| Compound | Symmetry | Case | Theory | Remark | Result | observed |
|---|---|---|---|---|---|---|
| As3PSe6 | Pm | - | BEEF-vdW | - | bulk modulus 13 GPa | - |
| KSe8 | I-4m2 | - | DFT-PBEsol | - | density of states within about 0.2 eV of the Fermi level 0.356 states/eV per atom | - |
| CaLu2O4 | Fd-3m | - | PET-OMat-S+D3(BJ) (machine-learned potential) | without LO-TO splitting | top optical phonon 586 cm⁻¹ | - |
| BaSr2Al4O9 | R-3m | - | HLE17 | - | mean electron mass 0.54 electron masses | - |
| TiNb2Mn3 | P4/mmm | - | rVV10+SOC | - | density of states within about 0.2 eV of the Fermi level 0.726 states/eV per atom; largest spin moment on one atom 0.146 μB; largest orbital moment on one atom, in size 0.004 μB | - |
| CaAu2Al | R-3m | - | PET-OMAD-S (machine-learned potential) | - | elastic constant C44 21.53 GPa; Poisson's ratio (Hill average) 0.310; longitudinal speed of sound in a polycrystal 3.163 km/s; transverse speed of sound in a polycrystal 1.659 km/s; elastic Debye temperature 200.6 K | - |
| PtSi4C4Sn | P3m1 | +1.5% biaxial strain in the (11-20) plane | PET-OMat-S (machine-learned potential) | - | volume 13.3 Å³ per atom | - |
| BePbN2 | I-42d | - | DFT-PBEsol | - | lowest optical phonon at the zone centre (negative if imaginary) 115.3 cm⁻¹ | - |
| KLaS2 | R-3m | uniaxially strained by -1.5% along [1-100] | DD-RSH-CAM+SOC | - | theoretical band gap 4.12 eV | KLaS2 (R-3m): band gap = 3.82 eV (doped, band edge in photoluminescence excitation) |
| TaZnGaMg | I-4m2 | - | DFT-HSE06 | - | bulk modulus 108 GPa | - |
| In3AlPAs3 | R3m | uniaxially strained by -3% along [1-100] | MACE-MPA-0 (machine-learned potential) | - | volume 26.9 Å³ per atom | - |
| MgPtZn | Amm2 | - | OFR2 | doubtful: it includes the strain energy of another functional's geometry | energy of formation -0.57 eV per atom | - |
| RbKPtH2 | R3m | - | DFT-r2SCAN | - | volume 26.8 Å³ per atom | - |
| Mg2ZnSSe2 | P3m1 | - | M06-SX | - | theoretical band gap 3.23 eV | - |
| Mo3WN4 | P-6m2 | - | DFT-PBEsol | - | energy of formation -0.46 eV per atom | - |
| K3H2Br | P-3m1 | - | rSCAN | doubtful | hole mass (harmonic mean over directions) 4.556 m_e | - |
| CaLa2GeN | P4/mmm | lattice parameters set to CaLa2SnN values | rev-vdW-DF2 | - | density of states within about 0.2 eV of the Fermi level 0.450 states/eV per atom | - |
| Mo2ReSSe5 | Cm | - | r2SCAN+D3(BJ) | - | shortest distance from S to its first shell of neighbours 2.360 Å; longest distance from S to its first shell of neighbours 2.393 Å | - |
| T-YNbO4 | - | uniaxially strained by +0.75% along [001] | DFT-HSE06 | - | theoretical smallest direct gap 5.652 eV | unstrained YNbO4 (monoclinic fergusonite, C2/c): band gap = 4.55 eV (powder, UV-vis diffuse reflectance) |
| Ba2TiSnO6 | Fm-3m | - | DFT (LDA) | - | volume 12.9 Å³ per atom | - |
| LiZn2InO4 | I-42m | - | r2SCAN+D3(BJ) | - | volume 12.1 Å³ per atom | - |
| HfZr2Pt3Sn3 | Amm2 | lattice parameters set to HfZr2Pt3Zn3 values | DFT-PBEsol | - | lowest optical phonon at the zone centre (negative if imaginary) -66.32 cm⁻¹ | - |
| Ga5PAs4 | I-4 | - | DFT-HSE06 | - | lowest optical phonon at the zone centre (negative if imaginary) 96.69 cm⁻¹ | - |
| AuInSn | P6_3mc | - | mBEEF | - | density of states within about 0.2 eV of the Fermi level 0.443 states/eV per atom | - |
| CuSiO3 | Pmma | +0.5% biaxial strain in the (001) plane | rVV10 | not the ground state | volume 11.8 Å³ per atom | unstrained CuSiO3 (R-3): volume = 15.50 Å³/atom (diffraction) |
| TiNb2Cr | P4/mmm | - | WC | - | density of states within about 0.2 eV of the Fermi level 1.498 states/eV per atom; mean Fermi velocity 3.451 10⁵ m/s | - |
| Cs5CuSb2 | R-3m | - | DFT-PBEsol | - | volume 42.3 Å³ per atom | - |
| α-PbO | P4/nmm | +1.6% uniaxial strain along [100], other dimensions held | r2SCAN+rVV10 | - | lowest optical phonon at the zone centre (negative if imaginary) 84.65 cm⁻¹ | - |
| WRuIr2 | I-4m2 | lattice parameters set to WRuNi2 values | HSE12s | - | theoretical band gap 0.00 eV | - |
| FeAuF6 | R-3 | - | DFT-HSE06 | - | volume 14.6 Å³ per atom | - |
| NiAs-type AlP | P6_3/mmc | - | DFT (LDA) | - | density of states within about 0.4 eV of the Fermi level 0.201 states/eV per atom | - |
| NbTaW2Si2 | Fmm2 | - | PET-OMat-S (machine-learned potential) | - | bulk modulus 237 GPa | - |